Calculated properties

Formula, Space group, Case, measured, Method, Remark, Result
WHfO4, Cmmm, at 8 GPa, -, r2SCAN+rVV10, -, density of states within about 0.2 eV of the Fermi level 0.650 states/eV per atom
trinickel aluminide, Pm-3m, on the lattice of Pt3Al, "unstrained Ni3Al (cubic Cu3Au type (L1_2), Pm-3m): ordered moment 0.075 μB (for Ni, magnetisation)", PBEsol, -, density of states within about 0.2 eV of the Fermi level 1.133 states/eV per atom; mean Fermi velocity 1.934 10⁵ m/s; spin polarisation near the Fermi level -63.38 %; largest spin moment on one atom 0.311 μB
NbZrCN, R3m, on the lattice of HfZrCN, -, rev-vdW-DF2, -, density of states within about 0.2 eV of the Fermi level 0.356 states/eV per atom; mean Fermi velocity 6.247 10⁵ m/s
MoW2C3, P-6m2, +1% uniaxial strain along [11-20], -, PBEsol, -, density of states within about 0.2 eV of the Fermi level 0.174 states/eV per atom
BiZn3, I4/mmm, -, -, PBE+D3, -, density of states within about 0.2 eV of the Fermi level 0.310 states/eV per atom; mean Fermi velocity 12.89 10⁵ m/s
PtNi3Ge4, Pm, +1.5% biaxial strain in the (100) plane, -, PBEsol, -, "density of states within about 0.2 eV of the Fermi level 0.352 states/eV per atom; mean in-plane stress, positive in tension 2.776 GPa"
VO2Br, P4/mmm, on the lattice of TaO2Br, -, PBE, -, density of states within about 0.2 eV of the Fermi level 0.336 states/eV per atom; mean Fermi velocity 2.555 10⁵ m/s; largest spin moment on one atom 0.084 μB
HfTaGe2Si2, C2, -, -, rSCAN, -, density of states within about 0.2 eV of the Fermi level 0.247 states/eV per atom
rock salt indium nitride, Fm-3m, -, -, PBE+rVV10L, -, density of states within about 0.2 eV of the Fermi level 0.014 states/eV per atom; shear modulus (Hill average) 99.09 GPa; Young's modulus (Hill average) 247.8 GPa; elastic constant C11 266.6 GPa; elastic constant C12 115.2 GPa; elastic constant C44 118.6 GPa
CdI2-type platinum diselenide, -, +0.75% shear strain between [1-100] and [0001], -, PBE+D3(BJ), -, density of states within about 0.2 eV of the Fermi level 0.245 states/eV per atom; energy relative to the unstrained cell 0.162 meV/atom; shear stress 0.341 GPa
FeHfSr2O6, Fm-3m, -, -, PBEsol, -, density of states within about 0.2 eV of the Fermi level 0.372 states/eV per atom; spin polarisation near the Fermi level -100 %; shear modulus (Hill average) 108.2 GPa; Young's modulus (Hill average) 272.2 GPa; elastic constant C11 369.9 GPa; elastic constant C12 96.55 GPa
VTi2S2Se4, P3m1, -, -, LAK, -, density of states within about 0.2 eV of the Fermi level 0.267 states/eV per atom; spin polarisation near the Fermi level 49.75 %; largest spin moment on one atom 1.355 μB
vanadium ditelluride, -, "sheet, on the lattice of CrTe2", -, LDA, doubtful, density of states within about 0.2 eV of the Fermi level 0.795 states/eV per atom; spin polarisation near the Fermi level -15.66 %
Hg2BiBr, R3m, on the lattice of Hg2BiCl, -, PBE, -, density of states within about 0.2 eV of the Fermi level 0.183 states/eV per atom
CoPdOTe, R3m, on the lattice of PdCoOSe, -, PBEsol, -, density of states within about 0.2 eV of the Fermi level 0.644 states/eV per atom; mean Fermi velocity 2.595 10⁵ m/s; spin polarisation near the Fermi level 2.07 %; largest spin moment on one atom 1.260 μB
Cd2PCl, R-3m, on the lattice of Cd2AsCl, -, PBE, -, density of states within about 0.2 eV of the Fermi level 0.169 states/eV per atom; mean Fermi velocity 4.541 10⁵ m/s